Ruddlesden-Popper ZrBa$_{2}$O$_{4}$ in I4/mmm, tetragonal by r2SCAN, at 300 K with vibrations → r2SCAN volume at 300 K including vibrational effects 17.14 Å^3/atom [experimental value: volume 17.16 Å³/atom (diffraction)]
Al$_{5}$Au$_{3}$Mg in Imm2, orthorhombic by r2SCAN, at 300 K with vibrations → r2SCAN volume at 300 K including vibrational effects 18.83 Å^3/atom
Rh$_{4}$As$_{3}$ in Pnma, orthorhombic by r2SCAN, at 300 K with vibrations → r2SCAN volume at 300 K including vibrational effects 15.63 Å^3/atom
Al$_{6}$Be$_{2}$O$_{11}$ in P-1, triclinic by r2SCAN, at 300 K with vibrations → r2SCAN volume at 300 K including vibrational effects 8.40 Å^3/atom
tetragonal CsN$_{3}$ by r2SCAN, at 300 K with vibrations → r2SCAN volume at 300 K including vibrational effects 22.76 Å^3/atom
Mg5Ni3O8 in I4/mmm by r2SCAN, at 300 K with vibrations → r2SCAN volume at 300 K including vibrational effects 9.35 Å^3/atom
Cr$_{7}$Lu$_{2}$N$_{9}$ in R-3, rhombohedral by r2SCAN, at 300 K with vibrations → r2SCAN volume at 300 K including vibrational effects 9.89 Å^3/atom
CuCsTe$_{4}$ in P2$_{1}$2$_{1}$2$_{1}$, orthorhombic by r2SCAN+rVV10, at 300 K with vibrations → r2SCAN volume at 300 K including vibrational effects 35.62 Å^3/atom
BeB2O4 in Cc by r2SCAN, at 300 K with vibrations → r2SCAN volume at 300 K including vibrational effects 7.18 Å^3/atom
TaNbC2 in R-3m by r2SCAN, at 300 K with vibrations → r2SCAN volume at 300 K including vibrational effects 11.28 Å^3/atom